DFT results

YInN2 in P4/mmm, at 3 GPa / PET-OMAD-S (machine-learned potential) / elastic constant C44: 95.15 GPa
NbTi4N5 in R-3m, rhombohedral / GFN1-xTB (tight binding) / elastic constant C44: 100.5 GPa
ordered AlSe0.75S0.25 in P3m1, trigonal / SevenNet-0+D3(BJ) (machine-learned potential) / elastic constant C44: 5.23 GPa
Hf3Ta2Al3 in P63/mcm / MACE-MPA-0 (machine-learned potential) / elastic constant C44: 60.96 GPa / Poisson's ratio (Hill average): 0.318 / longitudinal speed of sound in a polycrystal: 4.442 km/s / transverse speed of sound in a polycrystal: 2.293 km/s / elastic Debye temperature: 288.2 K
ordered CsSn0.5Ge0.5Cl3 in P4/mmm, tetragonal / PET-MAD-S 1.6 (machine-learned potential) / elastic constant C44: 8.52 GPa / Poisson's ratio (Hill average): 0.292 / longitudinal speed of sound in a polycrystal: 3.530 km/s / transverse speed of sound in a polycrystal: 1.914 km/s / elastic Debye temperature: 200.1 K
Ru2Hf4BN in P-3m1, trigonal / MACE-MPA-0 (machine-learned potential) / elastic constant C44: 49.67 GPa / Poisson's ratio (Hill average): 0.335 / longitudinal speed of sound in a polycrystal: 4.134 km/s / transverse speed of sound in a polycrystal: 2.062 km/s / elastic Debye temperature: 276.8 K
AlInS3 in R-3c, rhombohedral / MACE-MPA-0 (machine-learned potential) / elastic constant C44: 24.02 GPa / Poisson's ratio (Hill average): 0.356 / longitudinal speed of sound in a polycrystal: 5.183 km/s / transverse speed of sound in a polycrystal: 2.453 km/s / elastic Debye temperature: 304.3 K
fcc Cu / PBE / elastic constant C44: 80.01 GPa / Poisson's ratio (Hill average): 0.338 / longitudinal speed of sound in a polycrystal: 4.890 km/s / transverse speed of sound in a polycrystal: 2.419 km/s / elastic Debye temperature: 353.7 K [measured: C44 = 75 GPa (single crystal, 300 K), Poisson's ratio = 0.326, longitudinal speed of sound = 4660 m/s, or 4.66 km/s (sheet, grade M-1, acoustic wave velocities), transverse speed of sound = 2.27 km/s (approximate), Debye temperature = 315 K (3-layer polytype, calorimetric, Debye curve fitted where Cm = half of 3R)]
Zn4Mg3O7 in R3m, rhombohedral / SevenNet-l3i5 (machine-learned potential) / elastic constant C44: 36.18 GPa / Poisson's ratio (Hill average): 0.348 / longitudinal speed of sound in a polycrystal: 6.507 km/s / transverse speed of sound in a polycrystal: 3.138 km/s / elastic Debye temperature: 454.3 K
NbN in Fm-3m, cubic / PBE / elastic constant C44: 75.58 GPa / Poisson's ratio (Hill average): 0.320 / longitudinal speed of sound in a polycrystal: 7.628 km/s / transverse speed of sound in a polycrystal: 3.924 km/s / elastic Debye temperature: 589.7 K [measured: C44 = 117 GPa (295 K, neutron scattering), Poisson's ratio = 0.26 (sound velocity), Debye temperature = 363 K (calorimetric, heat capacity); NbN (hexagonal epsilon-NbN, P63/mmc): longitudinal speed of sound = 8.77 km/s (ceramic, 300 K, ultrasonic interferometry), transverse speed of sound = 4.91 km/s (ceramic, 300 K, ultrasonic interferometry)]
Ga3SbAs2 in P3m1 / PET-OMAD-S (machine-learned potential) / elastic constant C44: 30.64 GPa
GaYCu2S4 in I-4, tetragonal / SevenNet-l3i5 (machine-learned potential) / elastic constant C44: 15.70 GPa
Hf3Bi2S3 in P-62m / MACE-MPA-0 (machine-learned potential) / elastic constant C44: 36.90 GPa / Poisson's ratio (Hill average): 0.301 / longitudinal speed of sound in a polycrystal: 3.420 km/s / transverse speed of sound in a polycrystal: 1.825 km/s / elastic Debye temperature: 211.0 K
rock salt ScS in Fm-3m, cubic / WC / elastic constant C44: 35.96 GPa / Poisson's ratio (Hill average): 0.270 / longitudinal speed of sound in a polycrystal: 7.135 km/s / transverse speed of sound in a polycrystal: 4.003 km/s / elastic Debye temperature: 514.5 K
SnGe2Se3 in P3m1 / PBEsol (remark: doubtful) / elastic constant C44: 42.08 GPa / Poisson's ratio (Hill average): 0.236 / longitudinal speed of sound in a polycrystal: 3.919 km/s / transverse speed of sound in a polycrystal: 2.304 km/s / elastic Debye temperature: 266.7 K
Al2GaN3 in P3m1, trigonal / SevenNet-0 (machine-learned potential) / elastic constant C44: 83.05 GPa / Poisson's ratio (Hill average): 0.287 / Vickers hardness (empirical estimate): 14.62 GPa / longitudinal speed of sound in a polycrystal: 8.810 km/s / transverse speed of sound in a polycrystal: 4.818 km/s / elastic Debye temperature: 719.3 K